Computed values

With GGA-PBE, we obtain for TlPO4 (space group Cmcm) a calculated band gap E_g of 0.7 eV.

With r2SCAN+rVV10, we obtain for Mg7Bi (space group Fm-3m) a calculated band gap E_g of 0.0 eV.

Experimentally, Co2GeO4 (Fd-3m) has an optical gap of 3.16 eV (at an unstated temperature, by diffuse reflectance spectroscopy). Calculations on cobalt orthogermanate (space group Fd-3m) with r2SCAN+U+rVV10 yield a calculated band gap E_g of 2.3 eV.

As measured, LaPt3P (P4/nmm) has a band gap of 0 eV (antiperovskite-based tetragonal, a metal, no gap). Calculations on LaPt3P (space group P4/nmm) with r²SCAN yield a calculated band gap E_g of 0.0 eV.

Calculations on Cs2KP7 (space group Cm) with HSE yield a calculated band gap E_g of 2.7 eV.

Calculations on K2LiRhCl6 (space group P-3m1) with HSE yield a calculated band gap E_g of 3.3 eV.

Calculations on Ag3BiS3 (space group R-3) with HSE yield a calculated band gap E_g of 1.5 eV.

In the lab, Al2Se3 (wurtzite, P63mc) shows a band gap of 3.1 eV (298 K). With HSE, we obtain for aluminium selenide (space group Pnma) a calculated band gap E_g of 2.3 eV.

With r²SCAN, we obtain for hexagonal Mg2Ni a calculated band gap E_g of 0.0 eV.

Calculations on K4CdBr6 (space group Im-3m) with r2SCAN+rVV10 yield a calculated band gap E_g of 3.5 eV.

Calculations on TcSBr (space group I-4m2) with HSE yield a calculated band gap E_g of 0.8 eV.

Calculations on ordered Cs0.5Na0.5Si (space group C2/c) with HSE yield a calculated band gap E_g of 1.6 eV.

Calculations on magnesium chloride fluoride (space group P213) with HSE yield a calculated band gap E_g of 7.2 eV.

With r2SCAN+rVV10, we obtain for TlLaP2Se6 (space group P21) a calculated band gap E_g of 1.9 eV.

With r²SCAN, we obtain for HfCoZnAl4 (space group P4/mmm) a calculated band gap E_g of 0.0 eV.

Measurements on SiO2 (P42/mnm) find an optical gap of 8.75 eV (single crystal, 290 K, optical absorption threshold). Calculations on stishovite (silicon dioxide) with r2SCAN0 yield a calculated band gap E_g of 9.5 eV.